1. InAl<sub>3</sub>As<sub>4</sub> [No. 25]: HSE06 calculated band-gap energy 2.0 eV
2. Ca2HfZrAs4 [P2/m], on the lattice of Ca2HfZrP4: HISS calculated band-gap energy 0.0 eV
3. LuCuOS [No. 129], at 5 GPa: r2SCAN+SOC calculated band-gap energy 2.0 eV
4. cubic BaSi<sub>2</sub>, +2% biaxial strain in the (111) plane: HSE06 calculated band-gap energy 0.4 eV [experiment: unstrained BaSi2 (orthorhombic BaSi2 type, Pnma): band gap 1.3 eV (300 K, indirect)]
5. BaSr2CdTe4 [P2/m]: HSE06 calculated band-gap energy 1.4 eV
6. Ti<sub>3</sub>Sn<sub>2</sub>S<sub>5</sub>Se<sub>5</sub> [No. 156], at 8 GPa: LDA calculated band-gap energy 0.0 eV
7. Ba<sub>2</sub>SrCaAg [No. 123]: optB86b-vdW calculated band-gap energy 0.0 eV
8. Zr<sub>2</sub>C [No. 164], on the lattice of Ta2C: PBEsol calculated band-gap energy 0.0 eV
9. MgGeZn<sub>2</sub>S<sub>2</sub>O<sub>2</sub> [No. 25]: HSE06 calculated band-gap energy 2.5 eV
10. BaAg<sub>2</sub>SiS<sub>4</sub> [No. 23]: PBE0 calculated band-gap energy 2.7 eV [experiment: BaAg2SiS4 (I-42m): band gap 2.2 eV (powder, diffuse reflectance)]
11. In<sub>3</sub>AlAs<sub>2</sub>SbP [No. 8]: WC (remark: doubtful: the gap is so narrow that the bands may be crossed or inverted) calculated band-gap energy 0.1 eV
12. AgCuGa<sub>2</sub>Se<sub>4</sub> [No. 121]: HISS+SOC calculated band-gap energy 1.2 eV
13. Mn<sub>4</sub>Co<sub>4</sub>BiSb<sub>3</sub> [No. 215], on the lattice of Mn4Rh4BiSb3: TM (remark: doubtful) calculated band-gap energy 0.0 eV
14. HfFeGa<sub>5</sub> [No. 123]: PBEsol+DMFT calculated band-gap energy 0.0 eV
15. Au [No. 225], -1.5% uniaxial strain along [001]: HISS calculated band-gap energy 0.0 eV [experiment: unstrained Au (Fm-3m): band gap 0 eV (a metal, no gap)]
16. ZnAlNO [No. 26]: MVS calculated band-gap energy 2.7 eV
17. Au<sub>5</sub>In [No. 187]: HSE06 calculated band-gap energy 0.0 eV
18. MgO [P42/mnm], -1.5% uniaxial strain along [110], other dimensions held: DD-r2SCANH calculated band-gap energy 7.1 eV [experiment: unstrained MgO (Fm-3m): band gap 7.8 eV (direct)]
19. Ca<sub>2</sub>BeN<sub>2</sub> [No. 139]: HSE06 calculated band-gap energy 2.0 eV
20. Hf<sub>2</sub>SnS<sub>3</sub>Se<sub>3</sub> [No. 156]: rVV10 calculated band-gap energy 0.2 eV
21. GaAl4As3N2 [R3m]: HSE06 calculated band-gap energy 0.0 eV
22. Ag<sub>3</sub>CuCl<sub>4</sub> [No. 121]: PBEsol+U calculated band-gap energy 1.1 eV
23. beta-ZrNBr: DD-r2SCANH+SOC calculated band-gap energy 2.8 eV
24. Rb<sub>4</sub>Ta<sub>3</sub>NbO<sub>12</sub> [No. 229], on the lattice of K4Ta3NbO12: HSE06 calculated band-gap energy 3.3 eV